| formula | space group | system | method | result | experiment |
|---|---|---|---|---|---|
| ordered NbWS₀.₅Se₃.₅ | P3m1 | - | PBE+D3(BJ) | lattice constant a 3.329 Å; c 25.21 Å; crystallographic density Dx 7.811 g/cm3; mean distance to the closest neighbouring atom 2.543 Å | - |
| Ag3Cu3N2 | P-4m2 | -0.75% uniaxial strain along [110] | PBE | lattice constant a 4.089 Å; c 8.163 Å; crystallographic density Dx 6.598 g/cm3; mean distance to the closest neighbouring atom 2.007 Å; shortest Cu nearest-neighbour distance 1.898 Å; distance from copper to the furthest atom in its first coordination sphere 2.044 Å | - |
| W2SO9 | Cmmm | at 6 GPa | PBE | lattice constant a 7.200 Å; b 11.59 Å; c 3.734 Å; crystallographic density Dx 5.797 g/cm3; mean distance to the closest neighbouring atom 1.763 Å; shortest O nearest-neighbour distance 1.601 Å | - |
| KLaHfSnO₆ | P4mm | +1.2% (001) biaxial strain | PBEsol | lattice constant a 4.113 Å; c 8.110 Å; crystallographic density Dx 6.915 g/cm3; mean distance to the closest neighbouring atom 2.198 Å; shortest O nearest-neighbour distance 2.010 Å; distance from oxygen to the furthest atom in its first coordination sphere 2.079 Å | - |
| RuCo4Si10 | R-3m | +1.5% uniaxial strain along [0001] | PBE | lattice constant a 3.765 Å; c 48.88 Å; crystallographic density Dx 5.128 g/cm3; mean distance to the closest neighbouring atom 2.318 Å; shortest Ru nearest-neighbour distance 2.459 Å; distance from ruthenium to the furthest atom in its first coordination sphere 2.581 Å | - |
| LiZnB₂ | P6̄m2 | at 6 GPa | PBE | lattice constant a 3.788 Å; c 3.180 Å; crystallographic density Dx 3.948 g/cm3; mean distance to the closest neighbouring atom 1.888 Å | - |
| Na12Au2CuAgO8 | Amm2 | -3% biaxial strain in the (001) plane | PBE | lattice constant a 4.488 Å; b 13.30 Å; c 14.05 Å; crystallographic density Dx 3.837 g/cm3; mean distance to the closest neighbouring atom 2.113 Å; shortest O nearest-neighbour distance 1.800 Å | - |
| RbPtFeF₅ | Imma | - | PBE+U | lattice constant a 6.596 Å; b 7.538 Å; c 10.87 Å | - |
| Fe₂Co₇Ni | P3m1 | - | PBE | lattice constant a 2.491 Å; c 20.49 Å; crystallographic density Dx 8.787 g/cm3; mean distance to the closest neighbouring atom 2.468 Å; shortest Ni nearest-neighbour distance 2.491 Å; distance from nickel to the furthest atom in its first coordination sphere 2.493 Å | - |
| Ba₂SnTiO₆ | P4/mmm | at 4 GPa | PBE | lattice constant a 4.084 Å; c 8.129 Å; crystallographic density Dx 6.581 g/cm3; mean distance to the closest neighbouring atom 2.175 Å; shortest O nearest-neighbour distance 1.955 Å; distance from oxygen to the furthest atom in its first coordination sphere 2.109 Å | - |
| ordered Sc₀.₅Al₀.₅N | P4/mmm | -1% (001) biaxial strain | PBE | lattice constant a 3.032 Å; c 4.383 Å; crystallographic density Dx 4.119 g/cm3; mean distance to the closest neighbouring atom 2.144 Å; shortest Sc nearest-neighbour distance 2.144 Å; distance from scandium to the furthest atom in its first coordination sphere 2.192 Å | - |
| ordered Ge₀.₆₂₅Si₀.₃₇₅ | Cm | ε_[100] = +4.5%, uniaxial | PBEsol | lattice constant a 13.69 Å; b 3.936 Å; c 6.794 Å; crystallographic density Dx 4.135 g/cm3; mean distance to the closest neighbouring atom 2.419 Å; shortest Si nearest-neighbour distance 2.387 Å | - |
| ZrWTi₂C₄ | R3̄m | -1.5% (0001) biaxial strain | PBEsol | lattice constant a 3.063 Å; c 30.84 Å; crystallographic density Dx 8.323 g/cm3; mean distance to the closest neighbouring atom 2.165 Å; shortest Ti nearest-neighbour distance 2.141 Å; distance from titanium to the furthest atom in its first coordination sphere 2.174 Å | - |
| B6N5P | P-6m2 | at 2 GPa | r2SCAN+D3(BJ) | lattice constant a 2.640 Å; c 19.31 Å; crystallographic density Dx 2.362 g/cm3; mean distance to the closest neighbouring atom 1.524 Å; shortest B nearest-neighbour distance 1.524 Å; distance from boron to the furthest atom in its first coordination sphere 1.524 Å | - |
| IrAl₂ | P4/mmm | - | PBE | lattice constant a 4.290 Å; c 2.817 Å; crystallographic density Dx 7.884 g/cm3; mean distance to the closest neighbouring atom 2.566 Å; shortest Ir nearest-neighbour distance 2.566 Å; distance from iridium to the furthest atom in its first coordination sphere 2.817 Å | - |
| ordered Ge₀.₅Si₀.₅O₂ | Imm2 | at 5 GPa | r²SCAN | lattice constant a 5.386 Å; b 7.967 Å; c 9.151 Å; crystallographic density Dx 2.786 g/cm3; mean distance to the closest neighbouring atom 1.623 Å; shortest Ge nearest-neighbour distance 1.706 Å | - |
| Na2HCl | R-3m | +1% biaxial strain in the (0001) plane | PBEsol | lattice constant a 3.759 Å; c 18.19 Å; crystallographic density Dx 1.845 g/cm3; mean distance to the closest neighbouring atom 2.603 Å; shortest H nearest-neighbour distance 2.554 Å; distance from hydrogen to the furthest atom in its first coordination sphere 2.554 Å | - |
| PtNiSi₂ | Pmc2₁ | ε_[010] = +2%, uniaxial | PBE | lattice constant a 3.442 Å; b 5.972 Å; c 5.393 Å; crystallographic density Dx 9.286 g/cm3; mean distance to the closest neighbouring atom 2.345 Å; shortest Pt nearest-neighbour distance 2.400 Å | - |
| CdSnP₂ | R3m | - | PBEsol | lattice constant a 4.160 Å; c 20.17 Å; crystallographic density Dx 4.829 g/cm3; mean distance to the closest neighbouring atom 2.499 Å | CdSnP2 (chalcopyrite, I-42d): density 4.86 g/cm³ (from lattice constants) |
| Mg2TiGeO6 | R3 | at 10 GPa | r²SCAN | lattice constant a 4.941 Å; c 13.46 Å; crystallographic density Dx 4.640 g/cm3; mean distance to the closest neighbouring atom 1.879 Å; shortest Ti nearest-neighbour distance 1.871 Å; distance from titanium to the furthest atom in its first coordination sphere 2.047 Å | - |
| GaAl3O6 | R3 | - | PBE | lattice constant a 4.872 Å; c 13.24 Å; crystallographic density Dx 4.513 g/cm3; mean distance to the closest neighbouring atom 1.887 Å | - |
| ordered CeTe₀.₅S₀.₅ | P4/mmm | - | PBEsol | lattice constant a 4.212 Å; c 5.966 Å; crystallographic density Dx 6.901 g/cm3; mean distance to the closest neighbouring atom 2.979 Å; shortest S nearest-neighbour distance 2.979 Å; distance from sulfur to the furthest atom in its first coordination sphere 2.983 Å | - |
| chalcopyrite CuGaTe₂ | - | ε_[001] = -1.5%, uniaxial | PBE | lattice constant a 6.125 Å; c 11.98 Å; crystallographic density Dx 5.740 g/cm3; mean distance to the closest neighbouring atom 2.611 Å; shortest Cu nearest-neighbour distance 2.589 Å; distance from copper to the furthest atom in its first coordination sphere 2.589 Å | unstrained CuGaTe2 (chalcopyrite, I-42d): a = 6.013, c = 11.93 Å (298 K), density 5.87 g/cm³ |
| BaMo6S8 | R-3 | -0.5% biaxial strain in the (0001) plane | r²SCAN | lattice constant a 9.321 Å; c 11.87 Å; crystallographic density Dx 5.408 g/cm3; mean distance to the closest neighbouring atom 2.456 Å; shortest Ba nearest-neighbour distance 3.000 Å; distance from barium to the furthest atom in its first coordination sphere 3.232 Å | unstrained BaMo6S8 (R-3): a = 9.277, c = 11.793 Å (177 K, diffraction) |
| ordered Ge₀.₅Si₃Sn₀.₅C₃ | R3m | - | PBE | lattice constant a 3.225 Å; c 58.06 Å; crystallographic density Dx 4.114 g/cm3; mean distance to the closest neighbouring atom 1.944 Å; shortest Si nearest-neighbour distance 1.845 Å; distance from silicon to the furthest atom in its first coordination sphere 1.959 Å | - |
| BaFe₄Sb₁₂ | Im3̄ | - | PBE | lattice constant a 9.240 Å | a = 9.18 Å (powder, 3 K, diffraction) |
| InNbO₄ | Cmmm | - | PBEsol | lattice constant a 6.763 Å; b 6.980 Å; c 3.135 Å; crystallographic density Dx 6.099 g/cm3; mean distance to the closest neighbouring atom 2.001 Å; shortest In nearest-neighbour distance 2.121 Å | - |
| AgAl₅ | Pmmn | at 1.5 GPa | PBEsol | lattice constant a 2.889 Å; b 14.27 Å; c 4.710 Å; crystallographic density Dx 4.152 g/cm3; mean distance to the closest neighbouring atom 2.754 Å; average nearest-neighbor distance at the 12-coordinate Ag site 2.840 Å | - |
| MoZrS4 | Cmmm | at 1 GPa | r²SCAN | lattice constant a 8.473 Å; b 8.554 Å; c 3.442 Å; crystallographic density Dx 4.198 g/cm3; mean distance to the closest neighbouring atom 2.424 Å; shortest Mo nearest-neighbour distance 2.391 Å | - |
| Hf₃P₂S₃ | P6̄2m | ε_[112̄0] = +1.2%, uniaxial | PBEsol | lattice constant a 7.018 Å; c 3.492 Å; crystallographic density Dx 7.668 g/cm3; mean distance to the closest neighbouring atom 2.537 Å; shortest P nearest-neighbour distance 2.763 Å; distance from phosphorus to the furthest atom in its first coordination sphere 2.785 Å | - |
| NaBaBi | P6̄2m | +2.25% (0001) biaxial strain | PBEsol | lattice constant a 8.752 Å; c 5.032 Å; crystallographic density Dx 5.511 g/cm3; mean distance to the closest neighbouring atom 3.424 Å; shortest Bi nearest-neighbour distance 3.288 Å; distance from bismuth to the furthest atom in its first coordination sphere 3.643 Å | unstrained NaBaBi (P-62m): a = 8.591, c = 5.091 Å (diffraction) |
| ordered Ta₀.₅Nb₀.₅TiSi₂ | Pmmm | at 2.5 GPa | PBEsol | lattice constant a 3.528 Å; b 4.451 Å; c 7.483 Å; crystallographic density Dx 6.811 g/cm3; mean distance to the closest neighbouring atom 2.553 Å | - |